DFT results

With PET-OMAD-S (machine-learned potential), we obtain for AuAg2Sn (space group Pmm2) ((010) biaxial strain, ε = +1.6%) a volume of 19.0 Å³ per atom.
Calculations on Ba2ScSbO6 (space group P4/mmm) with DFT (PBEsol) yield a ΔHf of -2.70 eV per atom.
Calculations on Ge (space group P43212) with CHGNet 0.3.0 (machine-learned potential) (remark: doubtful: it relaxed to a cell whose proportions differ from the given one's by over 8%) yield a frequency of the lowest Γ-point optical mode (negative values denote imaginary frequencies) of 17.25 cm^-1.
With PET-MAD-S 1.6+D3(BJ) (machine-learned potential), we obtain for Zn2Cl3Br (space group P3m1) a volume of 21.9 Å³ per atom.
Calculations on TiVO3 (space group R3c) ((11-20) biaxial strain, ε = -2.4%) with PBE+U yield a highest spin moment of any atom of 2.326 μB.
Calculations on SrFe2P4O14 (space group P-1) with DFT (PBEsol) (remark: not the ground state) yield a lattice parameter a of 4.817 Å, a b of 7.147 Å, a c-axis lattice parameter of 7.856 Å, a crystallographic density Dx of 3.521 g/cm^3, an average nearest-neighbor distance of 1.617 Å and a shortest Fe–neighbor distance in the first coordination shell of 1.938 Å. In the lab, SrFe2P4O14 (P-1) shows a = 4.795, b = 7.108, c = 7.83 Å (diffraction, on the paper's own axes).
With DFT (PBEsol), we obtain for ZnIr (space group Pm-3m) a C44 of 138.9 GPa, an isotropic Poisson ratio (VRH) of 0.336, a polycrystalline longitudinal elastic wave velocity vl of 4.729 km/s, a polycrystalline shear wave velocity of 2.353 km/s and a Debye temperature from elastic constants of 330.6 K.
Calculations on Mg3CdZn2S6 (space group P3m1) with HSE06@PBE yield a calculated E_gap of 3.01 eV.